[band alignment in G0W0 (on r2SCAN's bands)] CaCdSiSe4 in Ama2, (110) surface: IP (G0W0) = 6.93 eV, G0W0 electron affinity = 3.59 eV, G₀W₀ band-edge margin for HER at pH 7 = 0.44 eV, depth of the G₀W₀ valence band maximum below the water oxidation level at pH 7 = 1.68 eV, min(HER margin, OER margin) at pH = 7 (G0W0, lowest-energy facet) = 0.44 eV
[band alignment in G0W0 (on r2SCAN's bands)] CdGaAsS in #29, (010) face: IP (G0W0) = 6.01 eV, E_vac − E_CBM (G0W0, most stable face) = 4.16 eV
[band alignment in G0W0 (on r2SCAN's bands)] MgZn₂Se₃ (magnesium zinc selenide) in #9, (010) face: IP (G0W0) = 7.19 eV, G0W0 electron affinity = 3.87 eV, G₀W₀ band-edge margin for HER at pH 7 = 0.16 eV, depth of the G₀W₀ valence band maximum below the water oxidation level at pH 7 = 1.93 eV, min(HER margin, OER margin) at pH = 7 (G0W0, lowest-energy facet) = 0.16 eV
[band alignment in G0W0 (on r2SCAN's bands)] zinc-blende GaP in #216, (110) face: IP (G0W0) = 6.16 eV, E_vac − E_CBM (G0W0, most stable face) = 3.75 eV [experiment: ionisation energy = 6.01 eV ((110) face), electron affinity = 3.45 eV (single crystal, (110) face, cleaved surface, approximate preliminary value, photoemission)]
[band alignment in G0W0 (on r2SCAN's bands)] HgBe2S3 in Fdd2, (010) surface: IP (G0W0) = 7.22 eV, E_vac − E_CBM (G0W0, most stable face) = 3.61 eV
[band alignment in G0W0 (on r2SCAN's bands)] ordered GeTe₀.₈₇₅Se₀.₁₂₅ in #160, (112̄0) face: IP (G0W0) = 5.02 eV, G0W0 electron affinity = 4.41 eV
[band alignment in G0W0 (on r2SCAN's bands)] Ga2MoO6 in P42/mnm, (001) surface: IP (G0W0) = 6.47 eV, G0W0 electron affinity = 4.44 eV
[band alignment in G0W0 (on r2SCAN's bands)] Y2O2(O2) in C2/m, (11-1) surface: IP (G0W0) = 7.33 eV, E_vac − E_CBM (G0W0, most stable face) = 0.85 eV
[band alignment in G0W0 (on r2SCAN's bands)] zinc-blende CdTe in #216, (110) face: IP (G0W0) = 6.29 eV, E_vac − E_CBM (G0W0, most stable face) = 4.49 eV [experiment: ionisation energy = 5.78 eV ((110) face); CdTe (zinc blende, F-43m): electron affinity = 4.3 eV]
[band alignment in G0W0 (on r2SCAN's bands)] KAlTe₂ (potassium aluminum telluride) in #15, (001) face, against: water: IP (G0W0) = 6.08 eV, G0W0 electron affinity = 2.40 eV, G₀W₀ band-edge margin for HER at pH 7 = 1.63 eV, depth of the G₀W₀ valence band maximum below the water oxidation level at pH 7 = 0.83 eV, min(HER margin, OER margin) at pH = 7 (G0W0, lowest-energy facet) = 0.83 eV
[band alignment in G0W0 (on r2SCAN's bands)] LiTaF₆ (lithium tantalum fluoride) in #148, (011̄2) face: IP (G0W0) = 13.35 eV, E_vac − E_CBM (G0W0, most stable face) = 2.21 eV
[band alignment in G0W0 (on r2SCAN's bands)] RbNdTe₄ (rubidium neodymium telluride) in #125, (001) face (remark: 4f levels left out): IP (G0W0) = 2.24 eV, G0W0 electron affinity = 1.10 eV